r²SCAN run on Ca5Pd [P-62m] finished: crystallographic density D_x = 2.530 g/cm^3, mean nearest-neighbour distance = 3.389 angstrom, cell length a = 6.587 angstrom, lattice parameter c = 5.359 angstrom, mean distance d_avg of the 12 nearest atoms from the Ca site = 3.658 angstrom
GGA-PBEsol run on alpha-quartz O2Si finished: formation energy from the elements = -2.9 eV per atom [experiment: formation enthalpy -910.6 kJ/mol, or -3.146 eV/atom (298.15 K, CODATA key value)]
HSE run on AgAu6CuSc4 [I4mm] finished: polycrystalline transverse sound velocity = 2.032 km s⁻¹, Debye temperature from elastic constants = 258.3 K
HSE06+D3(BJ) run on Cu2VS4 [P-42m], +1.6% biaxial strain in the (001) plane finished: calculated VBM–CBM gap = 0.0 eV
PET-OMAD-S (machine-learned potential) run on Hg4Se2SnTe3 [R3m] finished: min. optical phonon freq. at Γ (imag. as negative) = -42.50 cm^-1
GGA-PBEsol run on NiAs-type AlAs [P63/mmc], -1% uniaxial strain along [0001] finished: min. optical phonon freq. at Γ (imag. as negative) = 161.5 cm^-1
HSE run on Al2InN3 [P3m1], uniaxial ε_[0001] = +3%, ε_⊥ = 0 finished: calculated VBM–CBM gap = 2.0 eV
HISS run on Mo3Nb2W [P4/mmm] finished: average DOS within approximately ±0.2 eV of the Fermi level = 0.368 states/eV per atom
r²SCAN run on CdS3Te2Zn4 [P1] finished: crystallographic density D_x = 5.039 g/cm^3, mean nearest-neighbour distance = 2.430 angstrom, cell length a = 5.774 angstrom, cell length b = 7.022 angstrom, lattice parameter c = 7.050 angstrom, mean separation ⟨d⟩ between zinc and its 4 closest neighbors = 2.465 angstrom
SevenNet-0 (machine-learned potential) run on AlPdSi2Y [I-4m2] finished: formation energy from the elements = -0.7 eV per atom
DFT-LDA run on CsCu3SSe [P3m1] (remark: doubtful) finished: m_e* = 0.57 m0
HSEsol run on L12 NiAu3 [Pm-3m] finished: average DOS within approximately ±0.2 eV of the Fermi level = 0.359 states/eV per atom
PBEsol+DMFT run on AgLa2Rh2 [P2/m], -2.4% equibiaxial strain in (001) finished: largest long-lived d-shell local moment in the paramagnetic state = 0.034 μ_B, maximum instantaneous local moment of a d shell = 1.180 μ_B, quasiparticle mass enhancement = 1.052
PET-OMAD-S (machine-learned potential) run on tetragonal CdCu2GeSe4, -1.2% equibiaxial strain in (001) (remark: without LO-TO splitting) finished: highest-frequency Γ mode without LO–TO splitting = 262 cm^-1 [experiment: unstrained CdCu2GeSe4 (Pmn21): highest zone-centre phonon 277 cm⁻¹ (powder, 295 K, micro-Raman)]
r²SCAN run on Ag2CuTe4V [P-42m] (remark: doubtful) finished: m_e* = 2.80 m0
DD-PBE0 run on AlGa2N4Sc [Pmm2] finished: calculated lowest direct band-gap energy E_dir = 4.122 eV